MnAgGa2 (P4/mmm) by r2SCAN -> shear modulus of elasticity 35.1 GPa, elastic modulus 93.0 GPa, transverse contraction ratio 0.32, volumetric mass density 8.13 g/cm³, inverse volume compressibility 87.6 GPa, elastic anisotropy index Aᵁ 0.92
langasite-type La3Ga5HfO14 by r2SCAN -> shear modulus of elasticity 48.7 GPa, elastic modulus 131 GPa, transverse contraction ratio 0.34, volumetric mass density 6.30 g/cm³, inverse volume compressibility 134 GPa, elastic anisotropy index Aᵁ 0.31
Au1 Ba1 Sr3 (Pm-3m, no. 221) by r2SCAN -> shear modulus of elasticity 10.2 GPa, elastic modulus 25.8 GPa, transverse contraction ratio 0.27, volumetric mass density 4.05 g/cm³, inverse volume compressibility 18.6 GPa, elastic anisotropy index Aᵁ 0.08
C18 Ho10 Mn13 (I-43m, no. 217) by r2SCAN -> shear modulus of elasticity 102 GPa, elastic modulus 248 GPa, transverse contraction ratio 0.22, volumetric mass density 8.30 g/cm³, inverse volume compressibility 148 GPa, elastic anisotropy index Aᵁ 0.15
As2 Ca1 Ga2 (R-3m, no. 166) by r2SCAN -> shear modulus of elasticity 44.1 GPa, elastic modulus 107 GPa, transverse contraction ratio 0.21, volumetric mass density 4.77 g/cm³, inverse volume compressibility 61.8 GPa, elastic anisotropy index Aᵁ 0.53 [experiment: As2 Ca1 Ga2 (trigonal): density 4.793 g/cm³ (200 K, calculated from X-ray cell)]
Zr4CuGa (I422) by r2SCAN -> shear modulus of elasticity 36.5 GPa, elastic modulus 98.9 GPa, transverse contraction ratio 0.35, volumetric mass density 7.03 g/cm³, inverse volume compressibility 113 GPa, elastic anisotropy index Aᵁ 0.61
Y6In2Al (P-62m) by r2SCAN -> shear modulus of elasticity 25.2 GPa, elastic modulus 65.4 GPa, transverse contraction ratio 0.30, volumetric mass density 5.03 g/cm³, inverse volume compressibility 52.8 GPa, elastic anisotropy index Aᵁ 3.8
LiVSi2O6 pyroxene by r2SCAN+U -> shear modulus of elasticity 73.1 GPa, elastic modulus 185 GPa, transverse contraction ratio 0.27, volumetric mass density 3.36 g/cm³, inverse volume compressibility 132 GPa, elastic anisotropy index Aᵁ 0.71
Se1 Y8 (P-62m, no. 189) by r2SCAN -> shear modulus of elasticity 25.7 GPa, elastic modulus 64.7 GPa, transverse contraction ratio 0.26, volumetric mass density 4.71 g/cm³, inverse volume compressibility 44.7 GPa, elastic anisotropy index Aᵁ 0.40
FeB4 (P63/mmc) by r2SCAN -> shear modulus of elasticity 207 GPa, elastic modulus 487 GPa, transverse contraction ratio 0.17, volumetric mass density 4.60 g/cm³, inverse volume compressibility 248 GPa, elastic anisotropy index Aᵁ 0.06 [experiment: FeB4 (orthorhombic Pnnm): bulk modulus 252 GPa (300 K, single crystal X-ray diffraction in diamond anvil cell)]
BaSrAuBi (F-43m) by r2SCAN+rVV10 -> shear modulus of elasticity 18.4 GPa, elastic modulus 47.4 GPa, transverse contraction ratio 0.29, volumetric mass density 7.87 g/cm³, inverse volume compressibility 37.7 GPa, elastic anisotropy index Aᵁ 0.60
Au2 In5 Sr1 (Immm, no. 71) by r2SCAN -> shear modulus of elasticity 22.9 GPa, elastic modulus 60.9 GPa, transverse contraction ratio 0.33, volumetric mass density 8.83 g/cm³, inverse volume compressibility 58.3 GPa, elastic anisotropy index Aᵁ 0.48
Al2 La1 Pd1 (Cmcm, no. 63) by r2SCAN -> shear modulus of elasticity 29.9 GPa, elastic modulus 80.5 GPa, transverse contraction ratio 0.34, volumetric mass density 5.67 g/cm³, inverse volume compressibility 85.8 GPa, elastic anisotropy index Aᵁ 0.75
Ir1 Ru3 Zr4 (Pmmm, no. 47) by r2SCAN -> shear modulus of elasticity 72.0 GPa, elastic modulus 192 GPa, transverse contraction ratio 0.34, volumetric mass density 10.3 g/cm³, inverse volume compressibility 195 GPa, elastic anisotropy index Aᵁ 0.04
C1 Hf2 N1 (P4/mmm, no. 123) by r2SCAN -> shear modulus of elasticity 205 GPa, elastic modulus 490 GPa, transverse contraction ratio 0.19, volumetric mass density 13.2 g/cm³, inverse volume compressibility 266 GPa, elastic anisotropy index Aᵁ 0.04
Bi1 O8 Ta1 Ti2 (C2/m, no. 12) by r2SCAN -> shear modulus of elasticity 63.8 GPa, elastic modulus 158 GPa, transverse contraction ratio 0.24, volumetric mass density 6.64 g/cm³, inverse volume compressibility 74.7 GPa, elastic anisotropy index Aᵁ 3.1
Mg2 Pd1 Rh1 (P4/mmm, no. 123) by r2SCAN -> shear modulus of elasticity 59.9 GPa, elastic modulus 153 GPa, transverse contraction ratio 0.28, volumetric mass density 7.07 g/cm³, inverse volume compressibility 116 GPa, elastic anisotropy index Aᵁ 0.20
Al4 Ba2 Ge3 In1 (P-4m2, no. 115) by r2SCAN -> shear modulus of elasticity 22.9 GPa, elastic modulus 60.1 GPa, transverse contraction ratio 0.31, volumetric mass density 4.95 g/cm³, inverse volume compressibility 53.3 GPa, elastic anisotropy index Aᵁ 1.4
C10H15N5O2 (P-1, no. 2) by r2SCAN+rVV10 -> shear modulus of elasticity 6.1 GPa, elastic modulus 15.8 GPa, transverse contraction ratio 0.29, volumetric mass density 1.45 g/cm³, inverse volume compressibility 11.6 GPa, elastic anisotropy index Aᵁ 1.4
Ba2 Ga1 Pt1 (R3m, no. 160) by r2SCAN+rVV10 -> shear modulus of elasticity 5.0 GPa, elastic modulus 13.7 GPa, transverse contraction ratio 0.36, volumetric mass density 6.00 g/cm³, inverse volume compressibility 14.0 GPa, elastic anisotropy index Aᵁ 7.5
Al1 P1 Se1 (P21/m, no. 11) by r2SCAN+rVV10 -> shear modulus of elasticity 12.4 GPa, elastic modulus 31.3 GPa, transverse contraction ratio 0.26, volumetric mass density 3.03 g/cm³, inverse volume compressibility 16.8 GPa, elastic anisotropy index Aᵁ 14
K3FeSe3 (P21/c) by r2SCAN+rVV10 -> shear modulus of elasticity 9.1 GPa, elastic modulus 23.9 GPa, transverse contraction ratio 0.30, volumetric mass density 3.26 g/cm³, inverse volume compressibility 19.8 GPa, elastic anisotropy index Aᵁ 0.50
Ca1 Zn13 (Fm-3c, no. 226) by r2SCAN -> shear modulus of elasticity 53.1 GPa, elastic modulus 132 GPa, transverse contraction ratio 0.25, volumetric mass density 6.80 g/cm³, inverse volume compressibility 87.2 GPa, elastic anisotropy index Aᵁ 0.27
Al1 Bi1 Ni2 Ti2 (I-42d, no. 122) by r2SCAN -> shear modulus of elasticity 73.6 GPa, elastic modulus 185 GPa, transverse contraction ratio 0.26, volumetric mass density 7.37 g/cm³, inverse volume compressibility 128 GPa, elastic anisotropy index Aᵁ 0.01
Ga1 Mn1 Ni1 Rh1 (F-43m, no. 216) by r2SCAN -> shear modulus of elasticity 77.4 GPa, elastic modulus 203 GPa, transverse contraction ratio 0.31, volumetric mass density 9.15 g/cm³, inverse volume compressibility 183 GPa, elastic anisotropy index Aᵁ 1.1
Ca2 Mg1 Sc1 Se4 (P2/m, no. 10) by r2SCAN -> shear modulus of elasticity 40.9 GPa, elastic modulus 101 GPa, transverse contraction ratio 0.23, volumetric mass density 4.20 g/cm³, inverse volume compressibility 62.8 GPa, elastic anisotropy index Aᵁ 0.31
Cl3 La2 N1 (Ibam, no. 72) by r2SCAN -> shear modulus of elasticity 13.9 GPa, elastic modulus 38.0 GPa, transverse contraction ratio 0.36, volumetric mass density 4.46 g/cm³, inverse volume compressibility 45.7 GPa, elastic anisotropy index Aᵁ 6.1
As3 Ca6 O2 (I4/mmm, no. 139) by r2SCAN -> shear modulus of elasticity 32.5 GPa, elastic modulus 82.6 GPa, transverse contraction ratio 0.27, volumetric mass density 3.35 g/cm³, inverse volume compressibility 60.1 GPa, elastic anisotropy index Aᵁ 0.28
Ag1 Ba2 Te4 (P-4m2, no. 115) by r2SCAN+rVV10 -> shear modulus of elasticity 18.4 GPa, elastic modulus 47.8 GPa, transverse contraction ratio 0.30, volumetric mass density 6.23 g/cm³, inverse volume compressibility 38.3 GPa, elastic anisotropy index Aᵁ 0.97
Co1 In8 La2 (P4/mmm, no. 123) by r2SCAN -> shear modulus of elasticity 34.9 GPa, elastic modulus 87.4 GPa, transverse contraction ratio 0.25, volumetric mass density 7.62 g/cm³, inverse volume compressibility 59.0 GPa, elastic anisotropy index Aᵁ 0.06
Ga4 Ni1 Rh1 Sr2 (Amm2, no. 38) by r2SCAN -> shear modulus of elasticity 33.0 GPa, elastic modulus 84.3 GPa, transverse contraction ratio 0.28, volumetric mass density 6.18 g/cm³, inverse volume compressibility 60.4 GPa, elastic anisotropy index Aᵁ 0.72
IrSiSe (P21/c) by r2SCAN -> shear modulus of elasticity 95.2 GPa, elastic modulus 238 GPa, transverse contraction ratio 0.25, volumetric mass density 9.55 g/cm³, inverse volume compressibility 156 GPa, elastic anisotropy index Aᵁ 0.32